Calculated properties

- InGa4P2As3 (Imm2), -1% uniaxial strain along [010]: GFN1-xTB (tight binding) V/N 24 A^3/atom
- PdAg$_{2}$Sn$_{4}$ (R$\bar{3}$m): PET-OMat-S (machine-learned potential) V/N 24 A^3/atom
- ordered Ga$_{0.5}$Al$_{0.5}$S (P$\bar{6}$m2): rev-vdW-DF2 V/N 22 A^3/atom
- Na$_{6}$PO$_{5}$Br (F$\bar{4}$3m): DFT (PBEsol) V/N 16 A^3/atom
- Ti$_{7}$C$_{2}$N$_{5}$ (C2/m), at 12 GPa: DFT (LDA) V/N 9 A^3/atom
- Pd$_{6}$AuCu$_{2}$Sn$_{3}$ (Pmmm), -2.25% biaxial strain in the (010) plane: hybrid DFT (HSE06) V/N 16 A^3/atom
- Cs$_{2}$RbTl$_{3}$I$_{6}$ (C2/m): PET-OMAD-S (machine-learned potential) V/N 46 A^3/atom
- KNaAl2Ge2 (P4mm), at 4 GPa: PET-OMAD-S (machine-learned potential) V/N 21 A^3/atom
- TaW$_{6}$Ru (P4/mmm): rev-vdW-DF2 V/N 16 A^3/atom
- Cd$_{3}$Be$_{2}$Se$_{4}$Te (R3m): PET-OMat-S (machine-learned potential) V/N 26 A^3/atom
- TaCuGa2 (P4/mmm): HSE12 V/N 15 A^3/atom
- Ni$_{5}$GaP (P4/mmm), -0.8% biaxial strain in the (100) plane: r2SCAN+rVV10 V/N 11 A^3/atom
- In$_{5}$N$_{3}$As$_{2}$ (R3m): DFT (r2SCAN) V/N 20 A^3/atom
- Ge₃SeSTe (C2/c, No. 15): SevenNet-0 (machine-learned potential) V/N 24 A^3/atom
- Fe$_{2}$Mn (Immm): MEAM (force field) (remark: not the ground state) V/N 12 A^3/atom
- Hf2Se (P63/mmc): DFT (r2SCAN) V/N 21 A^3/atom
- Zr$_{4}$Ti$_{2}$WBi (Amm2): HSE12s V/N 21 A^3/atom
- ordered Ba$_{0.5}$Sr$_{0.5}$HBr$_{2}$ (P1), P1 order with 67% unlike pairs: hybrid DFT (HSE06) V/N 29 A^3/atom
- Zn$_{2}$CuGaSe$_{4}$ (Pmm2): MACE-MPA-0 (machine-learned potential) V/N 23 A^3/atom
- SiO2 (P6222): DFT (PBEsol) V/N 14 A^3/atom; vs experimental value: volume 13.23 Å³/atom (diffraction)
- TiAgGa (P63/mmc): MS-B86bl V/N 16 A^3/atom
- CdZrN$_{2}$ (I4$_{1}$/amd): PET-OMat-S (machine-learned potential) V/N 13 A^3/atom
- NpAl$_{3}$ (Pm$\bar{3}$m), +1.5% uniaxial strain along [110]: DFT (PBEsol) (remark: not the ground state) V/N 19 A^3/atom
- Se$_{2}$O (C2): PET-MAD-S 1.6+D3(BJ) (machine-learned potential) V/N 20 A^3/atom
- InGa5P2As4 (Pm), +1.2% biaxial strain in the (001) plane: PET-OMAD-S (machine-learned potential) V/N 23 A^3/atom
- Nb$_{4}$Mo$_{3}$Ni$_{2}$ (P$\bar{3}$m1): DFT (PBEsol) V/N 15 A^3/atom
- Zr3CdC (Cmcm): DFT (PBEsol) V/N 18 A^3/atom
- IrNi3Ge2Si2 (Amm2): DFT (r2SCAN) V/N 13 A^3/atom
- NiGaF6 (R-3), spins alternating (10-10) planes: DFT (PBEsol) V/N 11 A^3/atom
- ordered NaLiMg$_{0.5}$Zn$_{0.5}$Te$_{2}$ (Cm), +2.4% uniaxial strain along [010]: r2SCAN+rVV10 V/N 27 A^3/atom
- CdB$_{2}$O$_{4}$ (I4/m), -2.4% uniaxial strain along [001]: DFT (PBEsol) V/N 10 A^3/atom
- AgCl$_{3}$ (R$\bar{3}$m): PET-OMat-S (machine-learned potential) V/N 28 A^3/atom